magnesium beryllium arsenide MgBe₂As₂ (space group P3̄m1, no. 164) by HSE06+D3 -> magnetic moment per atom 0.00 Bohr magnetons per atom
CaBrCl (calcium bromide chloride) (space group Pmn2₁, no. 31) by r2SCAN -> electronic dielectric permittivity ε_el (r2SCAN meta-GGA) 2.86
brunogeierite (iron orthogermanate) by r²SCAN+U -> maximum on-site magnetic moment 3.48 Bohr magnetons, magnetic polarization J 0.00 T, energy of the lowest non-ferromagnetic order relative to the ferromagnetic state -2 meV per magnetic atom; vs experiment: ordered moment = 4.05 μB (for Fe, 1.8 K, neutron powder diffraction)
BiCl₂O₂Y (space group P2₁/m, no. 11) by HSE06 -> calculated smallest direct gap 5.09 eV
CuReO4 (space group P3121), element: O by r2SCAN -> avg. screening shift (O 1s) 0.93 eV
AgPS₄Zn (space group I4̄, no. 82) by PBE -> effective hole mass m_h* along the direction of largest mass 1.40 m₀, hole density-of-states effective mass 1.99 m₀, splitting between the top two valence bands at the VBM 0.39 eV, minimum VB1–VB2 splitting over states near the VBM 0.30 eV
B2 AuYb by PBEsol, at 300 K with vibrations -> V(300 K) from PBEsol including phonons 22.26 Å^3/atom; vs experiment: volume = 23.02 Å³/atom (diffraction)
intermetallic Rh₂TaSn (space group I4/mmm, no. 139) by PBEsol -> density ρ 13.26 g cm⁻³, D(E_F) 0.87 per eV per atom
InSbTe₃ (space group P3m1, no. 156) by r²SCAN+rVV10 -> density ρ 6.36 g cm⁻³, decomposition energy (negative if stable) 13 meV/atom, atomization energy per atom 2.85 eV per atom, D(E_F) 0.08 per eV per atom
Li2TiS3 (space group C2/c) by r²SCAN+rVV10 -> density ρ 2.74 g cm⁻³, decomposition energy (negative if stable) 34 meV/atom, atomization energy per atom 4.43 eV per atom
KSrTaO4 (space group P4/nmm) by HSE06 -> calculated smallest direct gap 3.84 eV, calculated E_gap with SO coupling 3.56 eV
C₂O₇Ti₂ (space group P1̄, no. 2) by r²SCAN+rVV10 -> density ρ 3.20 g cm⁻³, decomposition energy (negative if stable) 99 meV/atom, atomization energy per atom 6.42 eV per atom